## ordered Sn$_{0.75}$Ge$_{0.25}$O$_2$ (space group P-4m2), at 2.5 GPa
DD-r2SCANH results
calculated band gap E$_g$: 4.25 eV

## IrCu (space group R-3m)
HSE06 results
calculated band gap E$_g$: 0.00 eV

## indium bismuthide (InBi) (space group I4/m)
HSE06 results
calculated band gap E$_g$: 0.00 eV

## Nb6Mo2WPt3 (space group Immm)
HSE06 results
calculated band gap E$_g$: 0.00 eV

## YScGaN$_3$ (space group P3m1), uniaxially strained by +1.5% along [1-100]
ωB97X results
calculated band gap E$_g$: 6.43 eV

## Cu$_2$SiS$_2$Se (space group Imm2), at the lattice parameters of Cu$_2$GeS$_2$Se
PBEsol results
calculated band gap E$_g$: 0.17 eV

## SiO2 (space group C2221)
LDA results
calculated band gap E$_g$: 5.52 eV
experiment: SiO2 (phase not stated): band gap = 8.6 eV

## LaLu$_3$O$_6$ (space group Pmn2$_1$)
r2SCANh results
calculated band gap E$_g$: 3.74 eV

## indium monosulfide (InS) (space group Pnnm)
r²SCAN results
calculated band gap E$_g$: 1.79 eV
experiment: band gap = 1.9 eV (single crystal, 300 K, optical measurements)

## LiAgGa$_2$Te$_4$ (space group I-4)
DD-RSH-CAM results
calculated band gap E$_g$: 2.14 eV

## BaCa8As6 (space group R-3)
r²SCAN results
calculated band gap E$_g$: 1.78 eV

## Na$_2$TiCrTe$_4$ (space group P2/m)
WC results
calculated band gap E$_g$: 0.00 eV